Computed values

According to CHGNet 0.3.0 (machine-learned potential), CoNi3Si4 (space group Pm) (+3% biaxial strain in the (010) plane) (remark: doubtful: it relaxed to a cell whose proportions differ from the given one's by over 8%) has an energy relative to the unstrained cell of 3.582 meV/atom and a mean in-plane stress, positive in tension of 1.053 GPa.
According to PBEsol, Li$_{2}$TaNbO$_{6}$ (space group #5) (-1% axial strain in the [001] direction) has a volume of 12 Å³/atom.
According to PBEsol, Ta$_{2}$W$_{3}$Ge$_{2}$Si$_{8}$ (space group #42) ((001) biaxial strain, ε = +2%) has a volume of 15 Å³/atom.
According to PET-OMat-S (machine-learned potential), MoIr$_{9}$ (space group #187) has a volume of 15 Å³/atom.
According to PBEsol, CsMn2P2 (space group I4/mmm) (-0.8% biaxial strain in the (001) plane) has a strain normal to the (001) plane of 0.621 %.
According to GFN1-xTB (tight binding), Sn$_{2}$GeSi$_{5}$ (space group #8) has a volume of 24 Å³/atom.
According to PBE, Mn$_{6}$IrNiN$_{2}$ (space group #225) has a volume of 12 Å³/atom.
According to PBEsol, sulvanite-type Cu3TaS4 (space group P-43m) has a hole mass (harmonic mean over directions) of 0.756 m_e.
At the PBEsol level, In$_{2}$Ga$_{2}$AlP$_{5}$ (space group #8) (remark: doubtful) shows a mean electron effective mass of 0.11 m_e.
According to PET-OMAD-S (machine-learned potential), TaSiC2 (space group P3m1) has a formation energy of 0.0 eV/atom.
At the HSE06@PBE level, In5Al3N8 (space group C2/m) (C2/m order with 58% unlike pairs) shows a calculated smallest direct gap of 1.599 eV.
At the PBE level, Sn$_{3}$SiO$_{8}$ (space group #65) ((100) biaxial strain, ε = +2%) shows a mean electron effective mass of 0.18 m_e.
According to PBEsol, SiSn (space group #194) has a longitudinal speed of sound in a polycrystal of 4.298 km/s, a transverse speed of sound in a polycrystal of 2.107 km/s and an elastic Debye temperature of 251.9 K.
According to PBE, CaGaSnH (space group #156) has a density of 4.591 g/cm³, a lattice constant a of 4.390 Å, a lattice constant c of 4.974 Å and a mean distance from the Sn site to its 3 nearest neighbours of 2.665 Å. As measured, it has a = 4.385, c = 4.968 Å (diffraction).
According to r²SCAN, InAlB2N4 (space group Pm) (+1% biaxial strain in the (010) plane) has a volume of 10 Å³/atom.
At the PBEsol level, Mn$_{2}$PF (space group #166) (fixed Ni$_{2}$PF cell) shows a mean distance to the nearest neighbour of 2.245 Å and a mean distance from the Mn site to its 6 nearest neighbours of 2.255 Å.